Q: What does PBE give for tetragonal PbCaCd2O4 (P4/mmm)?
A: The density is 7.012 g/cc, the average nearest-neighbor distance is 2.323 Å, the lattice parameter a is 4.363 Å, the c is 6.669 Å and the avg. NN distance at the Pb site (8 neighbors) is 2.811 Å.

Task: estimate the GFN1-xTB (tight binding) result for monoclinic B2NP (Cm).
Answer: longitudinal wave velocity of the polycrystalline aggregate 12.18 km/s, vt (polycrystal) 7.534 km/s and Debye characteristic temperature from elastic data 1195 K

Task: estimate the PET-OMat-S (machine-learned potential) result for orthorhombic Al4PSb3 (Pmm2) (+2% biaxial strain in the (001) plane) (remark: without LO-TO splitting).
Answer: highest Γ-point phonon frequency 376 1/cm

Q: What does PBE give for rhombohedral GaP (R-3m) (-2.4% biaxial strain in the (10-10) plane, other dimensions held) (remark: without LO-TO splitting)?
A: The highest Γ-point phonon frequency is 475 1/cm.
When unstrained GaP (zinc blende, F-43m) is measured, the highest zone-centre phonon is 367 cm⁻¹ (Raman spectroscopy).